Calculated properties

We ran B3LYP on tetradymite Bi2Te2S (+3.6% shear strain between [11-20] and [0001]) and found that its theoretical direct band gap is 1.137 eV. In the lab, unstrained Bi2Te2S (R-3m) shows a band gap of 0.22 eV (polycrystal, from the Seebeck coefficient against temperature). We ran PBEsol on TiMo2Nb3C3 in R3 (remark: without LO-TO splitting) and found that its highest Γ-point phonon frequency is 673 cm⁻¹. We ran r2SCAN on Cu2ZnSnS4 in I-4 (-4.5% uniaxial strain along [001]) and found that its mean transverse normal strain is 1.802 %. When Ga2AlPAs2 in Cm is calculated with PBEsol (remark: doubtful), the average ε∞ is 11.23 and the directionally averaged long-wavelength refractive index is 3.351. We ran r2SCAN on SrAgCuSi2 in I-4m2 and found that its theoretical band gap is 0.00 eV. When K2AgAuTe2 in P-6m2 is calculated with PBEsol, the average DOS within approximately ±0.2 eV of the Fermi level is 0.029 states/eV per atom, the modulus of rigidity (Hill average) is 15.57 GPa, the Hill-averaged Young's modulus is 39.75 GPa, the C11 is 86.02 GPa, the C12 is 46.43 GPa and the C13 is 10.56 GPa. When Ba4SbI5 in C2/m is calculated with PBEsol, the average electron effective mass is 0.45 m_0. When B2 PdAl in Pm-3m (+2.25% shear strain between [110] and [001]) is calculated with HSEsol, the average DOS within approximately ±0.2 eV of the Fermi level is 0.254 states/eV per atom, the average band velocity magnitude at EF is 12.74 10⁵ m/s, the E_strained − E_unstrained is 1.864 meV atom⁻¹ and the shearing stress (τ) is 1.774 GPa. When In2BN2P in Imm2 is calculated with r2SCAN (remark: doubtful: the gap is so narrow that the bands may be inverted), the average electron effective mass is 0.09 m_0. We ran r2SCAN on Ta4CP in C2/m and found that its theoretical band gap is 0.00 eV. We ran rMS-RPBEl on CdHg2ZnS4 in Cm (remark: doubtful: it includes the strain energy of another functional's geometry) and found that its formation energy per atom is -0.32 eV per atom. We ran r2SCAN on Ag2HgZrTe4 in I-42m and found that its formation energy per atom is -0.38 eV per atom. We ran r2SCAN on BaMgAsBr in P4/nmm (+1% biaxial strain in the (110) plane) and found that its a-axis length is 4.781 angstrom, its lattice parameter c is 10.48 angstrom, its theoretical density is 4.386 g cm⁻³, its average nearest-neighbor distance ⟨dNN⟩ is 2.975 angstrom, its shortest Br–neighbor distance in the first coordination shell is 3.202 angstrom and its longest Br–X distance (X = first-shell neighbor) is 3.406 angstrom. When YAgSn2S4 in P2/m (+2% uniaxial strain along [001]) is calculated with PET-OMat-S (machine-learned potential), the volume per atom is 23.5 Å^3/atom. When AsO2 in Im-3m is calculated with r2SCAN+D3(BJ), the theoretical density is 5.298 g cm⁻³, the average nearest-neighbor distance ⟨dNN⟩ is 1.826 angstrom and the As-site bond length averaged over the 2 nearest neighbours is 1.826 angstrom. When NaZnP in P63/mmc is calculated with r2SCAN, the volume per atom is 19.9 Å^3/atom.